First-principles data

Al2 Si1 in #139 was studied in PBE, where its near-Fermi-level density of states (DOS, window half-width ≈ 0.2 eV) equals 0.407 states/eV per atom.
Within HSE06@PBE, Ge1 O4 Si1 in #216 is found to have a theoretical direct gap E$_g$,dir of 6.304 eV.
B1 InP was studied in LDA, where its longitudinal sound velocity v$_l$ (polycrystalline) equals 4.839 km s⁻¹, its transverse sound velocity v$_t$ of the polycrystalline aggregate equals 2.558 km s⁻¹ and its Θ$_D$ (elastic) equals 313.5 K. Experiment gives InP (F-43m) a transverse speed of sound of 3.08 km/s and a Debye temperature of 321 K. Experiment gives InP (zincblende, F-43m) a longitudinal speed of sound of 5.13 km/s (300 K).
Within MACE-MPA-0 (machine-learned potential), Hf1 N2 O1 Si1 in #9 is found to have an enthalpy of formation of -1.9 eV per atom.
LiAgCl2 in R-3m (-2% uniaxial strain along [0001]) was studied in PBE+D3(BJ), where its electron band mass equals 0.38 m_e.
strontium nickel vanadium oxide (Sr$_5$Ni$_2$V$_3$O$_{14}$) in #164 was studied in PBE+U, where its mean atomic volume equals 13 Å^3/atom.
hafnium arsenide (HfAs) in #225 was studied in RPBE, where its mean atomic volume equals 21 Å^3/atom.
YGa4BN6 in P3m1 was studied in PBEsol, where its mean atomic volume equals 11 Å^3/atom.
As1 B6 P3 Sb2 in #6 was studied in r2SCAN0, where its theoretical VBM–CBM gap equals 1.9 eV.
Within GW (G0W0 from PBE), thallium lead iodide (TlPbI$_3$) in #221 (on the lattice of CsPbI3) is found to have a theoretical direct gap E$_g$,dir of 2.157 eV. Measurements on unstrained TlPbI3 (Cmcm) find a band gap of 2.23 eV (powder, 295 K, diffuse reflectance).
Within r2SCAN+D3(BJ), Mo3 S5 Ta1 Te3 in #6 (+0.8% uniaxial strain along [100]) is found to have a near-Fermi-level density of states (DOS, window half-width ≈ 0.4 eV) of 0.285 states/eV per atom.
Within LDA, a sheet of Sb8Se6Te5S is found to have a theoretical direct gap E$_g$,dir of 0.642 eV.
SnSi3CGe3 in Cm (-1.2% uniaxial strain along [001]) was studied in PBE, where its unit-cell parameter a equals 12.70 Å, its unit-cell parameter b equals 3.892 Å, its c-axis lattice parameter equals 6.626 Å, its volumetric mass density equals 4.453 g/cc, its average nearest-neighbor distance ⟨d$_{NN}$⟩ equals 2.201 Å and its distance from carbon to the closest atom in its first coordination shell equals 1.911 Å.
Within MACE-MPA-0 (machine-learned potential), ThAu intermetallic in #63 is found to have a bulk modulus of 87 GPa.
BaAl2HfO6 in P4/mmm (at 10 GPa) was studied in PET-MAD-S 1.6 (machine-learned potential) (remark: without LO-TO splitting), where its ω$_{max}$(Γ) equals 921 1/cm.
Within r2SCAN, hafnium zirconium aluminum nitride (HfZr$_4$AlN$_6$) in #6 is found to have a near-Fermi-level density of states (DOS, window half-width ≈ 0.4 eV) of 0.261 states/eV per atom.